DFT results

Calculations on Co₃Ni₃Pt (space group R3m, No. 160) (-1% uniaxial strain parallel to [0001]) with DFT-PBEsol yield an electronic density of states near the Fermi level (within about 0.2 eV) of 1.263 states/eV per atom, a spin polarisation in the vicinity of the Fermi level of -72.84 %, a highest spin moment of any atom of 1.687 Bohr magnetons, a ΔE vs. the undeformed cell of 1.371 meV/atom and a σ (uniaxial, tension positive) of -3.725 GPa.

Calculations on a 2D sheet of CdSeSiTe₂ with DFT-PBEsol (remark: doubtful) yield an electronic density of states near the Fermi level (within about 0.2 eV) of 0.359 states/eV per atom.

Calculations on Nb₂O₃Se (space group P3m1, No. 156) (-1.5% (0001) biaxial strain) with PBE+D3(BJ) yield an electronic density of states near the Fermi level (within about 0.2 eV) of 1.046 states/eV per atom, a ΔE vs. the undeformed cell of 8.806 meV/atom and an average in-plane normal stress (+ tensile, − compressive) of -6.469 GPa.

Calculations on Ba₂FeNbO₆ (barium iron niobate) (space group Amm2, No. 38) (+1.6% (001) biaxial strain) with DFT-r2SCAN yield an electronic density of states near the Fermi level (within about 0.2 eV) of 0.136 states/eV per atom, a spin polarisation in the vicinity of the Fermi level of -66.39 % and a highest spin moment of any atom of 3.982 Bohr magnetons.

Calculations on Ni2Si (space group Fm-3m) (on the lattice of Pd2Si) with WC yield an electronic density of states near the Fermi level (within about 0.2 eV) of 0.867 states/eV per atom, a mean Fermi speed of 3.863 10⁵ m/s and a highest spin moment of any atom of 0.000 Bohr magnetons.

With vdW-DF-cx, we obtain for In2O2Te (space group I4/mmm) an electronic density of states near the Fermi level (within about 0.2 eV) of 0.210 states/eV per atom.

Calculations on ordered In₀.₆Ga₀.₄As₀.₂Sb₀.₈ (space group R3m, No. 160) (-2.4% (0001) biaxial strain) with vdW-DF-cx (remark: doubtful) yield an electronic density of states near the Fermi level (within about 0.2 eV) of 0.072 states/eV per atom.

Calculations on Cl₂Cr₂OTe (space group Pmm2, No. 25) (constrained to the Cr₂OTeBr₂ lattice) with DFT-PBE yield an electronic density of states near the Fermi level (within about 0.2 eV) of 0.559 states/eV per atom, a spin polarisation in the vicinity of the Fermi level of 91.74 % and a highest spin moment of any atom of 4.062 Bohr magnetons.

With DFT-PBE, we obtain for MoN₂Ti (space group P3m1, No. 156) (-3% (0001) biaxial strain) an electronic density of states near the Fermi level (within about 0.2 eV) of 0.491 states/eV per atom, a highest spin moment of any atom of 0.000 Bohr magnetons, a ΔE vs. the undeformed cell of 37.33 meV/atom and an average in-plane normal stress (+ tensile, − compressive) of -21.05 GPa.

With WC, we obtain for gamma-CuTi an electronic density of states near the Fermi level (within about 0.2 eV) of 0.591 states/eV per atom and a mean Fermi speed of 3.819 10⁵ m/s.

Calculations on Sm-type lithium (+1% uniaxial strain parallel to [0001]) with DFT-PBEsol yield an electronic density of states near the Fermi level (within about 0.2 eV) of 0.495 states/eV per atom and a mean Fermi speed of 7.713 10⁵ m/s.

With DFT-PBE, we obtain for AlCuO₆Ti₂ (space group P4/mmm, No. 123) (remark: doubtful) an electronic density of states near the Fermi level (within about 0.2 eV) of 0.072 states/eV per atom.

Calculations on ordered Sn₀.₂₅Ge₀.₇₅Te (space group Pm, No. 6) with DFT (LDA) yield an electronic density of states near the Fermi level (within about 0.2 eV) of 0.048 states/eV per atom.

Calculations on InMg₅ (space group P6̄2m, No. 189) (-0.75% uniaxial strain parallel to [0001]) with DFT (LDA) (remark: doubtful) yield an electronic density of states near the Fermi level (within about 0.2 eV) of 0.403 states/eV per atom.

Calculations on NbMoN2 (space group P-3m1) (-3% uniaxial strain along [0001], other dimensions held) with DFT (LDA) yield an electronic density of states near the Fermi level (within about 0.2 eV) of 0.359 states/eV per atom, a ΔE vs. the undeformed cell of 25.95 meV/atom and a σ (uniaxial, tension positive) of -27.98 GPa.

With DFT-PBEsol, we obtain for AlCTaZr (space group P3̄m1, No. 164) (constrained to the TiTaAlC lattice) an electronic density of states near the Fermi level (within about 0.2 eV) of 0.350 states/eV per atom.

With DFT-PBEsol, we obtain for PtSi₂Ti (space group Pmn2₁, No. 31) an electronic density of states near the Fermi level (within about 0.2 eV) of 0.429 states/eV per atom.

Calculations on Cu₅NiSn₂ (space group Pmm2, No. 25) (+1.6% uniaxial strain parallel to [010]) with DFT-r2SCAN yield an electronic density of states near the Fermi level (within about 0.2 eV) of 0.345 states/eV per atom.

With r²SCAN+rVV10, we obtain for AgIn (space group R3̄m, No. 166) (+1% (0001) biaxial strain) an electronic density of states near the Fermi level (within about 0.2 eV) of 0.325 states/eV per atom and a mean Fermi speed of 12.63 10⁵ m/s.

Calculations on LaRu₃Si₂ (space group P6/mmm, No. 191) (-2.4% biaxial (0001) strain at constant perpendicular cell length) with DFT-PBEsol yield an electronic density of states near the Fermi level (within about 0.2 eV) of 0.887 states/eV per atom, a ΔE vs. the undeformed cell of 24.98 meV/atom and an average in-plane normal stress (+ tensile, − compressive) of -10.66 GPa.

Calculations on TiPtPd2Si4 (space group Pm) (-1% uniaxial strain along [010]) with DFT-PBE yield an electronic density of states near the Fermi level (within about 0.2 eV) of 0.538 states/eV per atom.

Calculations on TiSi2 (space group Fm-3m) with DFT-r2SCAN yield an electronic density of states near the Fermi level (within about 0.2 eV) of 0.699 states/eV per atom, a mean Fermi speed of 5.351 10⁵ m/s, a spin polarisation in the vicinity of the Fermi level of 31.46 % and a highest spin moment of any atom of 0.525 Bohr magnetons.

Calculations on CaPt₅ (space group P6/mmm, No. 191) with PW91 yield an electronic density of states near the Fermi level (within about 0.2 eV) of 0.577 states/eV per atom.

Calculations on ordered Ga₂Se₁.₅Te₁.₅ (space group P2/m, No. 10) with DFT-PBE yield an electronic density of states near the Fermi level (within about 0.2 eV) of 0.309 states/eV per atom.

With PW91, we obtain for CoFe₆Pt (space group P4/mmm, No. 123) (+3% (110) biaxial strain) an electronic density of states near the Fermi level (within about 0.2 eV) of 0.685 states/eV per atom, a spin polarisation in the vicinity of the Fermi level of -42.41 % and a highest spin moment of any atom of 2.706 Bohr magnetons.

Calculations on HfS₃SeSn (space group Cm, No. 8) (+1% (001) biaxial strain) with PBE+D3(BJ) (remark: doubtful) yield an electronic density of states near the Fermi level (within about 0.2 eV) of 0.095 states/eV per atom.

With BLYP, we obtain for wilkmanite (Ni3Se4) (space group C2/m) (+4.5% biaxial strain in the (010) plane, other dimensions held) an electronic density of states near the Fermi level (within about 0.2 eV) of 0.795 states/eV per atom, a ΔE vs. the undeformed cell of 30.66 meV/atom and an average in-plane normal stress (+ tensile, − compressive) of 4.851 GPa.

With DFT-PBEsol, we obtain for ordered PdPtGe₀.₅Si₀.₅ (space group P6̄m2, No. 187) an electronic density of states near the Fermi level (within about 0.2 eV) of 0.573 states/eV per atom.

Calculations on PbSi₂ (space group P3m1, No. 156) with DFT-PBEsol yield an electronic density of states near the Fermi level (within about 0.2 eV) of 0.106 states/eV per atom.

With DFT-PBE, we obtain for TiTa (space group Cmmm) (+1% biaxial strain in the (001) plane) an electronic density of states near the Fermi level (within about 0.2 eV) of 1.740 states/eV per atom and a mean Fermi speed of 3.604 10⁵ m/s.

Calculations on CrGe₃La (space group P6₃/mmc, No. 194) (+1.5% uniaxial strain parallel to [112̄0]) with DFT-PBEsol yield an electronic density of states near the Fermi level (within about 0.2 eV) of 0.385 states/eV per atom, a spin polarisation in the vicinity of the Fermi level of -40.21 % and a highest spin moment of any atom of 1.490 Bohr magnetons. Experiment gives unstrained CrGe3La (hexagonal perovskite, P63/mmc) an ordered moment of 1.4 μB (for Cr, 5 K, neutron powder diffraction).

With DFT-PBEsol, we obtain for TiNiSi2 (space group P4/mmm) an electronic density of states near the Fermi level (within about 0.2 eV) of 0.478 states/eV per atom, a mean Fermi speed of 4.068 10⁵ m/s, a G_VRH of 51.72 GPa, a Young's modulus (Voigt–Reuss–Hill average) of 141.0 GPa, an elastic tensor component C11 of 215.1 GPa and an elastic tensor component C12 of 178.3 GPa.